Crystal & Symmetry & Case & Functional & Average volume per atom [A^3/atom] & measured \\
\hline
ZrTiO4 & Cm & +0.8% uniaxial strain along [010] & PET-OMAD-S (machine-learned potential) & 13 & - \\
Ag & - & uniaxial strain ε = +2% along [001] & SCC-DFTB (tight binding) & 19 & unstrained Ag (Fm-3m): volume = 17.06 Å³/atom (diffraction) \\
PbMgSeTe & #156 & under an applied pressure of 3 GPa & CHGNet 0.3.0 (machine-learned potential) & 31 & - \\
MnFe2 & C2/m & -1.2% uniaxial strain along [001] & PBEsol & 10 & - \\
LaScO$_3$ & #156 & under an applied pressure of 4.5 GPa & r2SCAN & 13 & LaScO3 (Pnma) at ambient pressure: volume = 13.31 Å³/atom (diffraction) \\
Rh2NiAgAl12 & I4/mmm & at 6 GPa & r2SCAN & 14 & - \\
Hf$_2$S$_3$O & #4 & (100) biaxial strain, ε = -1.6% & PET-MAD-S 1.6 (machine-learned potential) & 18 & - \\
Pd$_3$As$_2$Se$_2$ & #12 & - & MACE-MPA-0 (machine-learned potential) & 20 & - \\